rutile-type ferrous fluoride
functional: r2SCAN+U
remark: without LO-TO splitting
highest-frequency Γ mode without LO–TO splitting: 503 cm⁻¹
experiment: highest zone-centre phonon 494 cm⁻¹ (Raman)